Simulation summary

| formula | space group | case | observed | functional | remark | result |
|---|---|---|---|---|---|---|
| (110)-oriented B2 CoFe surface | - | 7.9-Å-thick slab | - | DFT (PBEsol) | - | specific surface energy 2.67 J m⁻² |
| (11-20)-oriented GaInAsBi surface | R3m, #160 | 6.7-Å-thick slab | - | DFT (PBE) | - | specific surface energy 0.38 J m⁻² |
| Hf2ZrTi2N5 | R3m | Ta substituting for Zr, 1 in 4 | - | DFT (r2SCAN) | doubtful: it includes the strain energy of another functional's geometry | ΔE<sub>sub</sub> 1.74 eV |
| AlB2-type YB<sub>2</sub> | - | neutral missing Y atom, 24-atom host supercell, Y-rich regime | - | r2SCAN+rVV10 | doubtful: it includes the strain energy of another functional's geometry | formation enthalpy 4.94 eV |
| NbMo<sub>2</sub>S<sub>3</sub>Se<sub>3</sub> | Cm, #8 | - | - | DFT-LDA | doubtful: it includes the strain energy of another functional's geometry | E<sub>f</sub> -1.00 eV atom⁻¹ |
| BP | P63/mmc | sheet, 1 layer | - | DFT-LDA | - | E<sub>vac</sub> − E<sub>VBM</sub> 5.28 eV |
| C | R-3m | sheet, 1 layer | C (graphene, P63/mmc): work function = 4.34 eV (monolayer, film) | rVV10 | doubtful | E<sub>vac</sub> − E<sub>F</sub> 4.29 eV |
| BaSrTiSnO<sub>6</sub> | Pmmm, #47 | - | - | DFT (PBEsol) | - | V/N 13.0 Å3/atom |
| (100)-oriented ScGaO<sub>3</sub> surface | C2/m, #12 | 19.0-Å-thick slab | - | DFT (PBE) | - | average nearest-neighbor distance 1.906 Å; separation of the film's two opposite outermost atomic planes 16.86 Å; minimum distance between any two atoms 1.842 Å |
| Li<sub>2</sub>In<sub>5</sub>Ag | I4/mmm, #139 | - | - | DFT (r2SCAN) | - | density ρ 6.759 g/cc; average nearest-neighbor distance 3.113 Å; unit cell dimension a 6.226 Å; length of lattice vector c 8.822 Å; mean nearest-neighbour (NN) distance of silver for a coordination number of 12 3.115 Å; mean nearest-neighbour (NN) distance of indium for a coordination number of 12 3.115 Å |
| (100)-oriented CoB surface | Pnma, #62 | 10.2-Å-thick slab | - | DFT (PBE) | - | E<sub>vac</sub> − E<sub>F</sub> 4.34 eV |
| monoclinic aluminium trichloride | C2/m | two-dimensional structure, 1 ML | - | DFT-LDA | - | cleavage energy 0.21 J m⁻² |
| Sc3AlN4 | Pm-3m | - | - | DFT (r2SCAN) | doubtful: it includes the strain energy of another functional's geometry | mixing energy relative to ScN and AlN in the Fm-3m structure 135.3 meV per atom |
| PbSi<sub>5</sub>Ge<sub>6</sub> | P3m1, #156 | Bi-for-Si substitution (site 3 of 5), 6.67% Bi doping | - | DFT (PBEsol) | - | DOS near E<sub>F</sub> (about ±0.4 eV) 0.170 states/eV per atom |
| BN | P-6m2, #187 | C-for-N substitution (site 2 of 2), sublattice concentration 1/18 | - | rev-vdW-DF2 | - | unit cell dimension a 2.522 Å; length of lattice vector c 6.455 Å; doped-site bond distance d<sub>avg</sub>, averaged over the 3 nearest neighbours 1.506 Å; relative variation of the volume per atom 0.486 % |
| FeCo<sub>2</sub> | - | (0001)-cut slab, parent-cubic {111} orientation, thickness of about 12 Å, with replacement of the outermost cobalt by iridium | - | DFT (PBEsol) | - | average nearest-neighbor distance 2.453 Å; separation of the outermost nuclei along the surface normal 10.32 Å; distance from a substituted site to the nearest host atom in the film 2.557 Å |
| B11 ZrAg | P4/nmm | neutral Ag vacancy, 32-atom cell, Zr-rich | - | r2SCAN+rVV10 | doubtful: it includes the strain energy of another functional's geometry | formation enthalpy 1.21 eV |
| (100)-oriented WMoGe<sub>2</sub>Si<sub>2</sub> surface | C2/m, #12 | 16.2-Å-thick slab | - | BLYP | - | E<sub>vac</sub> − E<sub>F</sub> 4.05 eV |
| Pb<sub>2</sub>SSe | C2/m, #12 | - | - | PET-OMAD-S (machine-learned potential) | - | lowest ω<sub>opt</sub>(Γ) (< 0 if imaginary) 36.13 cm^-1 |
| (11-20)-oriented Cd<sub>2</sub>SeTe surface | P3m1, #156 | 6.7-Å-thick slab | - | DFT (PBEsol) | - | E<sub>vac</sub> − E<sub>VBM</sub> 5.62 eV |
| Hg<sub>6</sub>SSe<sub>2</sub>Te<sub>3</sub> | P3m1, #156 | neutral S on the Se site (site 2 of 2), 36-atom supercell, referenced to the pure elements | - | WC | doubtful: it includes the strain energy of another functional's geometry | formation enthalpy 0.06 eV |
| Sr5Si2Se | P4/mmm | La substituting for Sr (4-fold site), 20% La | - | DFT (PBE) | - | DOS near E<sub>F</sub> (about ±0.4 eV) 0.724 states/eV per atom |
| PbCd<sub>5</sub>Se<sub>3</sub>S<sub>2</sub>Te | Cm, #8 | - | - | DFT (PBE) | - | V/N 31.3 Å3/atom |
| In4NPAs2 | P1 | - | - | DFT (PBE) | - | computed HOMO-LUMO energy gap ΔE<sub>HL</sub> 0.017 eV |